Crystal  Symmetry  System  Functional  Remark  Result  lab value
intermetallic Mg₁₄CuAl  P-6m2  neutral Mg vacancy defect (next to 12 Mg), supercell size: 48 atoms, reference: pure elements  DFT (r2SCAN)  doubtful  defect formation energy 0.82 eV  -
intermetallic V₅RhPt₄  P4/mmm  -  DFT (r2SCAN)  -  volume 13.9 Å³ per atom  -
Pt₄Ni₃PdAu₄Ga₄  I4mm  -  HSE12s  -  volume 14.5 Å³ per atom  -
MgZnO2  P-4m2  (100) surface, 14.6 Å film  DFT (r2SCAN)  -  surface energy 1.33 J/m²  -
intermetallic Pd₅Au₂Cu  I4/mmm  Ag incorporated on the Pd sublattice (next to 4 Au and 8 Pd), 1 of 20 replaced  PET-OMAD-S (machine-learned potential)  -  substitution energy 0.12 eV  -
scheelite-type ScVO4  I41/a  Cd substituting for V, 1 in 4  PBEsol+SOC  -  net spin moment of the cell 0.999 μB; largest spin moment on one atom 0.555 μB; largest orbital moment on one atom, in size 0.001 μB  -
cubic ZnO₂  -  Se incorporated on the O sublattice, 1 of 32 replaced  M08-HX  -  calculated widest gap near the Fermi level 7.039 eV; calculated gap between filled and empty levels 7.039 eV  ZnO2 (Pa-3): band gap = 4.6 eV (nanostructure, optical absorption)
Fe₄As₄Sb₃P  Cm  -  DFT (r2SCAN)  -  energy of formation 0.00 eV per atom  -
intermetallic VRuNiGa  I-4m2  -  DFT (r2SCAN)  -  density of states within about 0.4 eV of the Fermi level 0.653 states/eV per atom  -
Zn3Al3AsP2S3  Cm  -  DFT (PBEsol)  -  static permittivity 10.2  -
intermetallic Sr₂Ca₃IrPd  P-1  -  PET-MAD-S 1.6 (machine-learned potential)  -  bulk modulus 28 GPa  -
Pb₄STe₃ (1 0 0) surface  C2/m  21.8 Å slab  rSCAN  doubtful: it includes the strain energy of another functional's geometry  surface energy 0.40 J/m²  -
beta-Ti3Au  Pm-3n  Nb substituting for Au, 1 in 8  DFT (LDA)  -  density of states within about 0.4 eV of the Fermi level 1.268 states/eV per atom  -
Sr₂TaNbO₆ (strontium tantalum niobium oxide)  P4/mmm  neutral Nb on the Ta site, supercell size: 40 atoms, reference: pure elements  DFT (r2SCAN)  -  defect formation energy 0.18 eV  -
L12 VPd₃  -  Fe incorporated on the vanadium sublattice, 1 of 8 replaced  DFT (PBEsol)  doubtful  net spin moment of the cell 12.01 μB  -
intermetallic TiAg₂Cu₃Al₄  Cm  neutral B interstitial defect, 30 atoms per supercell  DFT (r2SCAN)  -  density of states within about 0.4 eV of the Fermi level 0.430 states/eV per atom  -
intermetallic MgScPdNi  F-43m  neutral Mg vacancy defect, 32 atoms per supercell  DFT (LDA)  -  density of states within about 0.4 eV of the Fermi level 0.622 states/eV per atom  -
intermetallic YNiIn₂  Cmcm  -  DFT (PBEsol)  -  density of states within about 0.4 eV of the Fermi level 0.471 states/eV per atom  -
intermetallic NbIr (0 0 1) surface  P2₁/m  19.5 Å slab  optPBE-vdW  -  density of states within about 0.2 eV of the Fermi level 0.760 states/eV per atom  -
2H-WTe₂  P6₃/mmc  Ru incorporated on the W sublattice, 12.5% Ru doping  r²SCAN+rVV10  -  lattice constant a 3.550 Å; lattice constant c 14.13 Å; mean distance from the doped site to its 6 nearest neighbours 2.676 Å; change in volume per atom 0.253 %  -
Zr2InN  R-3m  (11-20) surface, 4.9 Å film  hybrid DFT (HSE06)  -  calculated band gap 0.00 eV  -
Sn2Ge5  P-1  P substituting for Ge (site 2 of 5), 1 in 20  OFR2  doubtful: it includes the strain energy of another functional's geometry  substitution energy 0.50 eV  -
RaPbTeO6  P312  (11-20) surface, 5.5 Å film  hybrid DFT (HSE06)  -  ionization potential 7.97 eV  -
Te₂As₂S  R-3m  two-dimensional crystal, 3L  r²SCAN+rVV10  -  mean electron mass 0.09 electron masses  -
HfV3C4  R-3m  -  vdW-DF3-opt1  -  density of states within about 0.2 eV of the Fermi level 0.495 states/eV per atom  -
Sn₃Ge₂S₅Se₅  P1  P incorporated on the S sublattice (site 2 of 5), 1 of 10 replaced  r²SCAN+D3(BJ)  -  lattice constant a 3.658 Å; lattice constant b 8.748 Å; lattice constant c 11.37 Å; mean distance from the doped site to its 3 nearest neighbours 2.536 Å; change in volume per atom -0.659 %  -
Mg2Rh5NiB2  P4/mbm  neutral H interstitial, 40-atom cell  DFT (r2SCAN)  -  density of states within about 0.4 eV of the Fermi level 0.454 states/eV per atom; spin polarisation near the Fermi level -20.76 %; net spin moment of the cell 5.362 μB; largest spin moment on one atom 1.030 μB  -
Y₃Ag₃Si₂Ge (10-10) surface  P-62m  12.1 Å slab  DFT (PBEsol)  -  density of states within about 0.2 eV of the Fermi level 0.277 states/eV per atom  -
YNi₂B₂C (1 0 0) surface  I4/mmm  3.5 Å slab  MACE-MPA-0 (machine-learned potential)  -  surface energy 1.93 J/m²  -
intermetallic RuRhCoAl₃  P4mm  Ga incorporated on the Al sublattice (next to 4 Rh and 4 Ru), 1 of 12 replaced  DFT (r2SCAN)  -  lattice constant a 2.940 Å; lattice constant c 8.775 Å; mean distance from the doped site to its 8 nearest neighbours 2.573 Å; change in volume per atom 0.168 %  -
ZrTi2Mo  P4/mmm  -  DFT (r2SCAN)  -  lattice constant a 3.235 Å; lattice constant c 6.910 Å  -
BaPd₆Ge₄ (barium palladium germanide)  P-6m2  neutral Ge interstitial, 33 atoms per supercell  DFT (r2SCAN)  -  density of states within about 0.4 eV of the Fermi level 0.392 states/eV per atom  -